DFT results

compound & space group & system & experiment & theory & remark & result \\
\hline
orthorhombic selenium & C222₁ & - & Se (P21/c): volume 29.25 Å³/atom (150 K, diffraction) & rev-vdW-DF2 & - & mean atomic volume 28.2 Å3/atom \\
monoclinic BaLiBiTe₃ & P2₁/m & - & - & PBEsol & - & harmonic average of the effective mass of holes over crystal directions 0.640 m_0 \\
cubic TiFe₂Al & Fm3̄m & - & - & PBEsol & - & mean atomic volume 11.9 Å3/atom \\
orthorhombic NiIn₅ & Pmma & - & - & LDA & doubtful: it includes the strain energy of another functional's geometry & ΔE_f -0.06 eV atom⁻¹ \\
trigonal HfSnSe₄ & P3̄m1 & -1% isotropic strain within the (0001) plane & - & r2SCAN+rVV10 & - & mean atomic volume 25.5 Å3/atom \\
tetragonal V₅Se₄ & I4/m & ε_[100] = +3%, uniaxial & - & r2SCAN & - & density of electronic states g(E) within roughly 0.2 eV on either side of the Fermi level 0.695 states/eV per atom; E_strain 5.297 meV atom⁻¹; uniaxial stress σ (positive in tension) 3.623 GPa \\
Cu2CdSnTe4 & I-42m & +2.4% biaxial strain in the (110) plane & - & r2SCAN+D3(BJ) & - & calculated energy band gap 0.00 eV \\
tetragonal W₂Pt₃ & I4/mmm & - & - & BEEF-vdW & - & mean atomic volume 15.8 Å3/atom \\
tetragonal Y₂Cu₂In & P4/mbm & ε_[110] = +2.4%, uniaxial & - & PBEsol & doubtful & E_strain 2.799 meV atom⁻¹ \\
trigonal SrPbMgH₆ & P3m1 & shear strain of +2.4% between the [0001] and [11̄00] directions & - & TM & - & median photon energy of the optical transitions 4.479 eV \\
tetragonal WCo₂Ni & P4/mmm & ε_[001] = +2.4%, uniaxial & - & r2SCAN & - & lattice parameter along the a axis 3.596 angstrom; lattice parameter c 3.553 angstrom; crystallographic density D_x 13.03 g/cc; avg. NN distance r_NN 2.527 angstrom; shortest Ni–neighbor distance in the first coordination shell 2.527 angstrom; distance from Ni to its farthest first-shell neighbor 2.543 angstrom \\
tetragonal TaNTe & P4/nmm & fixed UNTe cell & - & HSE06+D3(BJ) & - & density of electronic states g(E) within roughly 0.2 eV on either side of the Fermi level 0.293 states/eV per atom \\